HfO2 [Pmn21], +2.25% shear strain between [100] and [010] by hybrid DFT (HSE06) -> calculated smallest valence-to-conduction band gap at the same k-point 5.776 eV; vs lab value: unstrained HfO2 (monoclinic, P21/c): smallest direct gap = 5.61 eV (powder, 300 K, diffuse reflectance)
V2O [P-3m1], on the lattice of Ti2O by hybrid DFT (HSE06) -> calculated VBM–CBM gap 0.00 eV
TaNi2 [Immm] by DFT (r2SCAN) -> calculated VBM–CBM gap 0.00 eV
WY₂N₄ [Fddd, no. 70] by r2SCAN+D3(BJ) -> lowest optical phonon frequency at Γ (imaginary shown as negative) 85.05 cm⁻¹, direction-averaged optical dielectric constant 6.282, isotropically averaged refractive index n(λ → ∞) 2.506
AuC₄N₃ [Ima2, no. 46] by HSE06+D3 -> cell volume per atom 15.9 Å³ per atom
AuSnIn2 [Pm] by DFT (r2SCAN) -> cell volume per atom 24.9 Å³ per atom
Ge2Nb4GaSiSb4 [I-42m] by hybrid DFT (HSE06) -> E_f -0.48 eV per atom
CdGe₂ [R3̄m, no. 166] by r2SCAN+SOC -> DOS within ~0.4 eV of EF 0.292 states/eV per atom
SnGe₂C [R3m, no. 160], pressure: 2 GPa by HSEsol -> DOS within ~0.2 eV of EF 0.017 states/eV per atom
Ru₃Zr₂Hf [P4/mmm, no. 123] by OFR2 -> cell volume per atom 16.9 Å³ per atom
AgHg2ScSe4 [I-42m] by hybrid DFT (HSE06) (remark: doubtful) -> mh* (harmonic average over directions) 1.698 m_e
rock-salt TiC [Fm-3m], +1% uniaxial strain along [111] by hybrid DFT (HSE06) (remark: without LO-TO splitting) -> top zone-centre optical mode 527 cm⁻¹